DFT-HSE06 predicts that orthorhombic Be2HgSSe2 in Cmc2_1, orthorhombic has a theoretical electronic band gap of 2.94 eV.
DFT-PBEsol predicts that SrNiPdGe in P-6m2 (on the lattice of SrNiPdSi) has an average DOS within approximately ±0.2 eV of the Fermi level of 0.566 states/eV per atom.
r2SCAN+D3(BJ) gives triclinic ordered TiS0.5Se1.5 in P-1, triclinic a formation energy per atom of -1.36 eV atom⁻¹.
DFT-PBEsol gives HfSi4C4Sn in Cm a crystal density of 5.589 g cm⁻³, a mean NN distance of 1.936 Å, a lattice constant a of 10.23 Å, a unit-cell edge length b of 3.146 Å, a unit-cell parameter c of 8.453 Å and a cell angle beta (conventional cell) of 91.43 deg.
AM05 gives monoclinic Ti2NbSiGe5 in C2, monoclinic (at 2 GPa) an average DOS within approximately ±0.2 eV of the Fermi level of 0.333 states/eV per atom.
PET-OMat-S (machine-learned potential) gives tetragonal HfFeBC in P4/nmm, tetragonal (remark: not the ground state) a B0 of 210 GPa.
MACE-MPA-0 (machine-learned potential) gives trigonal BaMnWO6 in P312, trigonal (remark: without LO-TO splitting) a highest Γ-point phonon frequency of 738 cm^-1.
As measured, RbH (Fm-3m) has a volume of 27.50 Å³/atom (diffraction). r2SCAN+rVV10 predicts that rock-salt RbH in Fm-3m has a cell volume per atom of 26.4 A^3/atom.
DFT-r2SCAN predicts that tetragonal Ag7Cu in P4/mmm, tetragonal (+2% biaxial strain in the (110) plane) has a cell volume per atom of 16.8 A^3/atom.
DFT-HSE06 gives rhombohedral ordered Mg0.6Cd0.4S in R3m, rhombohedral a theoretical Eg (direct) of 2.742 eV.
PET-MAD-S 1.6+D3(BJ) (machine-learned potential) gives tetragonal ordered HfGe0.5Si0.5O4 in P-4m2, tetragonal (+1% biaxial strain in the (001) plane) a cell volume per atom of 11.8 A^3/atom.
r2SCAN+SOC predicts that cubic MnCo in Pm-3m, cubic has an average DOS within approximately ±0.2 eV of the Fermi level of 0.732 states/eV per atom, a maximum local spin moment of 3.032 μB and a largest absolute orbital contribution to an atom's magnetic moment of 0.024 μB.
DFT-PBEsol gives tetragonal MnFeGe2 in P4/mmm, tetragonal (-1.5% biaxial strain in the (100) plane) a total magnetic moment per atom of 0.16 μ_B/atom.
DFT-PBEsol gives Rh2NiCuAl4 in Amm2 (at 5 GPa) a cell volume per atom of 12.5 A^3/atom.
vdW-DF3-opt2 gives tetragonal Rb2CdTiO4 in I-4, tetragonal a cell volume per atom of 18.5 A^3/atom.
In experiments on unstrained SnO2 (P42/mnm), the refractive index is 2.1. DFT-HSE06 gives columbite-type tin dioxide (-1.2% uniaxial strain along [001]) an E_onset (α = 10 μm⁻¹) of 5.190 eV, a reflectance at 589 nm of 9.664 %, a refractive index n (λ = 589 nm) of 1.902, an imaginary part of the refractive index at 589 nm of 0.000, a refractive index n (λ = 193 nm) of 2.138 and an imaginary part of the refractive index at 193 nm of 0.300.
In experiments on Li2SiO3 (Cmc21), the formation enthalpy is -1649.5 kJ/mol (single crystal, 298.15 K). PBEsol+D3(BJ) predicts that orthorhombic lithium metasilicate in Cmc2_1, orthorhombic (remark: doubtful: it includes the strain energy of another functional's geometry) has a formation energy per atom of -2.59 eV atom⁻¹.
HLE17 predicts that monoclinic Na2AuGaF6 in C2/m, monoclinic (on the lattice of Ag2AuGaF6) (remark: doubtful) has a directionally averaged hole effective mass (harmonic mean) of 6.508 m0.
DFT-PBEsol predicts that rhombohedral CaCuF6 in R-3, rhombohedral has a total magnetic moment per atom of 0.12 μ_B/atom.
MACE-MPA-0 (machine-learned potential) gives monoclinic B4SbAsP2 in Pm, monoclinic a cell volume per atom of 13.9 A^3/atom.
MS0 gives tetragonal Ni3IrPt4 in I4/mmm, tetragonal a total magnetic moment per atom of 0.52 μ_B/atom.
vdW-DF-C09 predicts that tetragonal LaSbS in P4/nmm, tetragonal (remark: doubtful: it includes the strain energy of another functional's geometry) has a formation energy per atom of -1.79 eV atom⁻¹.
MACE-MPA-0 (machine-learned potential) gives Ti3VRu2Si4 in Amm2 (remark: doubtful: it relaxed to a cell whose proportions differ from the given one's by over 8%) a cell volume per atom of 14.3 A^3/atom.
SCAN+rVV10 gives trigonal Zn2Sc2S2Se3 in P-3m1, trigonal a cell volume per atom of 23.2 A^3/atom.
DFT-HSE06 gives orthorhombic ordered Sr0.5Ca0.5Y2O4 in Amm2, orthorhombic a theoretical Eg (direct) of 4.722 eV.
DFT-PBEsol gives tetragonal VFe3 in I4/mmm, tetragonal (remark: doubtful) a cell volume per atom of 11.4 A^3/atom.
DFT-PBEsol predicts that tetragonal Sr3ZnS4 in P4/mmm, tetragonal has a theoretical electronic band gap of 1.36 eV.
PET-OMat-S (machine-learned potential) predicts that CsCl-type cobalt monosilicide has a cell volume per atom of 10.8 A^3/atom.
When Ca3SnO (Pm-3m) at ambient pressure is measured, the volume is 22.59 Å³/atom (diffraction). DFT-r2SCAN gives antiperovskite Ca3SnO in Pm-3m (at 2 GPa) a cell volume per atom of 21.8 A^3/atom.
MS1 gives cubic Cr6GaP in Pm-3, cubic a cell volume per atom of 11.2 A^3/atom.
PET-OMat-S (machine-learned potential) predicts that rhombohedral IrRu3Ge4 in R3, rhombohedral has a B0 of 160 GPa.
MACE-MPA-0 (machine-learned potential) gives orthorhombic AgZn2GaS4 in Aem2, orthorhombic a modulus of rigidity (Hill average) of 24.25 GPa, a Young's modulus E in the Hill approximation of 64.70 GPa, a highest Γ-point phonon frequency of the simulation cell of 344.6 cm^-1, an energy relative to the I-42m ordering of 21.48 meV atom⁻¹, a ν (Hill average) of 0.334 and a polycrystalline longitudinal elastic wave velocity vl of 4.776 km/s.